First-principles data

| Compound | Space group | Case | measured | Functional | Result |
|---|---|---|---|---|---|
| Rb6ZnTe4 | P63mc | - | - | an optimally tuned hybrid (PBE-based, with a spin-orbit correction) | calculated excess of the least direct gap over the band gap, by the optimally tuned hybrid 0.00 eV |
| tetragonal Ba$_2$ZrSe$_4$ | P4$_2$/ncm | - | - | r²SCAN+rVV10 | volume 31.4 Å³ per atom |
| orthorhombic Sr$_2$Mg$_3$PdZn$_4$ | Pmm2 | - | - | DFT (PBEsol) | volume 21.9 Å³ per atom |
| β′-AgZn | - | - | - | anisotropic Eliashberg theory in r²SCAN | superconducting temperature by anisotropic Eliashberg theory in r2SCAN 0.2 K |
| orthorhombic sodium tellurate (Na$_2$TeO$_4$) | Pbam | - | - | DFT (PBEsol) | electronic permittivity 3.30; lowest optical vibration at Γ 78 cm⁻¹; highest vibration at Γ, with the longitudinal shift 780 cm⁻¹; static birefringence 1.77; lowest polar vibration 86 cm⁻¹ |
| monoclinic NaLaGeS$_4$ | P2$_1$/m | - | - | r2SCAN meta-GGA | calculated band gap 2.49 eV |
| Sc4N2S3 | C2/m | - | - | r²SCAN+rVV10 | density 3.25 g/cm³; energy above competing phases 51 meV/atom; cohesive energy 6.15 eV/atom |
| CaGeTe2 | R-3m | no spin | - | r2SCAN meta-GGA | volume 29.9 Å³ per atom |
| orthorhombic CsBiTa$_2$O$_7$ | Pmc2$_1$ | - | - | r²SCAN with spin-orbit coupling | valley splitting of the valence edge in r2SCAN 19 meV |
| triclinic Na$_2$PdCl$_5$ | P-1 | - | - | r2SCAN meta-GGA | volume 24.6 Å³ per atom |
| NpS3 | P21/m | - | - | DFT-LDA | depth of absorption at 30.4 nm by TDDFT 31.4 nm; depth of absorption at 58.4 nm by TDDFT 14.9 nm; reflectance at 30.4 nm by TDDFT 0.54 %; reflectance at 58.4 nm by TDDFT 8.3 %; depth of absorption at 30.4 nm over that at 58.4 nm 2.1 |
| orthorhombic NbO$_2$I | Pnma | - | - | r²SCAN+rVV10 | volume 19.3 Å³ per atom |
| monoclinic NiCr$_2$S$_4$ | C2/m | - | - | r²SCAN+rVV10 | mean electron effective mass 0.85 electron masses |
| monoclinic YInGe$_2$O$_7$ | C2 | - | - | a calculation of effective masses (r²SCAN on HSE06's structure, without spin-orbit coupling) | mean hole mass 2.60 mₑ; density-of-states mass of the electrons 0.37 mₑ; electron mass in the lightest direction 0.35 mₑ; electron mass in the heaviest direction 0.39 mₑ; electrons' distance to the next band at their edge 2.95 eV; density-of-states mass of the holes 2.98 mₑ |
| monoclinic Li$_2$AgBiSe$_3$ | Cc | - | - | HSE06 hybrid DFT | calculated band gap 1.76 eV |
| ErOAt | P4/nmm | - | - | r²SCAN+rVV10 | density 9.04 g/cm³; energy above competing phases -124 meV/atom |
| tetragonal NbReO$_6$ | I4 | - | - | r²SCAN+rVV10 | formation energy -2.19 eV per atom |
| trigonal HfZnAs$_2$ | P3m1 | - | - | HSE06 hybrid DFT | volume 21.8 Å³ per atom |
| SrGaGeH | P3m1 | - | - | r²SCAN+rVV10 | density 5.08 g/cm³; energy above competing phases -51 meV/atom; cohesive energy 3.45 eV/atom |
| tetragonal AgHg$_2$AsI$_2$ | I-42d | - | - | r²SCAN+rVV10 | mean electron effective mass 0.11 electron masses |
| orthorhombic Mo$_4$Rh$_3$B$_4$ | Fmmm | - | - | DFT (PBE) | formation energy -0.08 eV per atom |
| HgPb3 | Pm-3m | - | - | r²SCAN+rVV10 | density 11.92 g/cm³; energy above competing phases 18 meV/atom; cohesive energy 2.49 eV/atom; states at Fermi level 0.45 per eV per atom |
| AuZn5 | P-62m | - | - | DFT (PBEsol) | rise of the phonon-limited resistivity with temperature at 300 K 0.35 % per K |
| cubic PtGaAl | F-43m | - | - | r2SCAN meta-GGA | share of sunlight that a flat surface absorbs 19 %; plasmonic quality −ε1/ε2 at 633 nm 3.46; reflectance at 633 nm 88 %; transmittance of daylight through a film 10 nm thick 54 % |
| cubic LiGeSb | F-43m | - | - | r2SCAN meta-GGA | formation energy -0.07 eV per atom |
| cubic ScRh$_2$In | Fm-3m | - | - | r2SCAN meta-GGA | resistivity at 300 K 8.8 μΩ cm |
| BiSeI | Pnma | - | band gap 1.29 eV (powder, diffuse reflectance) | r²SCAN+rVV10 | calculated band gap 1.79 eV |
| monoclinic zinc phosphorus trisulfide (Zn$_2$P$_2$S$_6$) | C2/m | - | - | r²SCAN+rVV10 | lowest optical vibration at Γ 57 cm⁻¹; highest vibration at Γ, with the longitudinal shift 603 cm⁻¹ |
| monoclinic HgZnI$_4$ | P2$_1$/m | - | - | vdW-DF-cx | net magnetic moment 0.00 μB per atom |
| monoclinic lithium monoarsenide (LiAs) | P2$_1$/c | - | - | G0W0@r²SCAN (with r²SCAN's spin-orbit coupling added) | calculated least direct gap by G0W0 with spin-orbit coupling 1.43 eV; calculated excess of the least direct gap over the band gap by G0W0 with spin-orbit coupling 0.24 eV |
| tetragonal HfTiCu | I4mm | - | - | r²SCAN+rVV10 | formation energy -0.12 eV per atom |
| tetragonal AcCuSi$_3$ | I4mm | - | - | DFT (PBEsol) | net magnetic moment 0.00 μB per atom |